Task: estimate the HSE06 result for orthorhombic SmInS3 in No. 26 (remark: 4f levels left out).
Answer: calculated band-gap energy 2.22 eV

Task: estimate the r2SCAN+rVV10 result for Mg2PN3 in Cmc21.
Answer: calculated band-gap energy 4.28 eV
As measured, Mg2PN3 (Cmc21) has a band gap of 5.0 eV (powder, diffuse reflectance).

Task: estimate the r2SCAN result for KPO2F2 in Pnma.
Answer: calculated band-gap energy 6.22 eV

Q: What does HSE06 give for monoclinic SrGeSe2 in No. 14?
A: The calculated band-gap energy is 2.11 eV.

Task: estimate the HSE06 result for pyrochlore La2Zr2O7.
Answer: calculated band-gap energy 5.65 eV

Q: What does r2SCAN+rVV10 give for FeB-type YCu in No. 62?
A: The calculated band-gap energy is 0.00 eV.
Experimentally, YCu (B2 (CsCl type), Pm-3m) has a band gap of 0 eV (a metal, no gap).

Q: What does r2SCAN give for cubic HfIr3 in No. 221?
A: The calculated band-gap energy is 0.00 eV.

Q: What does HSE06+D3 give for rhombohedral Bi2SnTe4 in No. 166?
A: The calculated band-gap energy is 0.62 eV.

Q: What does r2SCAN give for hexagonal Fe3GaSi2 in No. 191?
A: The calculated band-gap energy is 0.00 eV.

Task: estimate the r2SCAN+rVV10 result for monoclinic NdSiSe3 in No. 14 (remark: 4f levels left out).
Answer: calculated band-gap energy 2.22 eV

Q: What does HSE06 give for monoclinic LaTaO4 in P21/c?
A: The calculated band-gap energy is 5.12 eV.

Task: estimate the HSE06 result for tetragonal TlSe.
Answer: calculated band-gap energy 0.48 eV
In the lab, it shows a band gap of 0.73 eV (tetragonal, single crystal, indirect, optical absorption).

Task: estimate the HSE06 with spin-orbit coupling result for K2ZrGe2O7 in C2/c.
Answer: calculated band-gap energy 5.94 eV

Q: What does r2SCAN give for YScAl in P63/mmc?
A: The calculated band-gap energy is 0.00 eV.

Task: estimate the r2SCAN result for cubic MgSi2 in No. 212.
Answer: calculated band-gap energy 0.00 eV

Q: What does r2SCAN give for orthorhombic RbMgPO4 in No. 33?
A: The calculated band-gap energy is 5.22 eV.

Task: estimate the HSE06 result for wurtzite LiI.
Answer: calculated band-gap energy 5.48 eV
As measured, LiI (P63mc) has an optical gap of 6.12 eV (film, exciton spectrum).

Task: estimate the PBE0 result for Cd2TeO5 in C2/c.
Answer: calculated band-gap energy 3.11 eV

Q: What does G0W0 with spin-orbit coupling give for Sr2Sb2O7 weberite?
A: The calculated band-gap energy is 4.05 eV.
Experimentally, it has a band gap of 3.86 eV.

Q: What does r2SCAN+rVV10 give for wurtzite-derived BeSiN2?
A: The calculated band-gap energy is 5.75 eV.

Q: What does G0W0 with spin-orbit coupling give for NaMgSb in P4/nmm?
A: The calculated band-gap energy is 1.85 eV.

Task: estimate the PBEsol result for monoclinic ScGaO3 in No. 12.
Answer: calculated band-gap energy 3.46 eV

Q: What does DD-r2SCANH with spin-orbit coupling give for monoclinic Ca3MoO6 in No. 14?
A: The calculated band-gap energy is 4.61 eV.

Task: estimate the TASK result for monoclinic SrMg2Ga2N4 in No. 8.
Answer: calculated band-gap energy 3.06 eV

Task: estimate the HSE06 result for tetragonal NaCu2PSe4 in No. 121.
Answer: calculated band-gap energy 1.96 eV

Task: estimate the r2SCAN result for Li9SrAl3 in C2/m.
Answer: calculated band-gap energy 0.00 eV

Q: What does HSE06 give for tetragonal Er2TeO6 in No. 136 (remark: 4f levels left out)?
A: The calculated band-gap energy is 4.80 eV.

Task: estimate the G0W0 with spin-orbit coupling result for SbSe2 in Cmc21.
Answer: calculated band-gap energy 0.85 eV

Q: What does HSE06 with spin-orbit coupling give for monoclinic Ag2HgGeSe2S2 in No. 5?
A: The calculated band-gap energy is 1.04 eV.

Task: estimate the r2SCAN result for CuAu-ordered Ga0.5Al0.5As.
Answer: calculated band-gap energy 1.47 eV

Task: estimate the an optimally tuned hybrid with spin-orbit coupling result for trigonal Ag2InAlO4 in No. 164.
Answer: calculated band-gap energy 2.88 eV

Task: estimate the r2SCAN+U result for triclinic Y3CuO6 in No. 2.
Answer: calculated band-gap energy 1.05 eV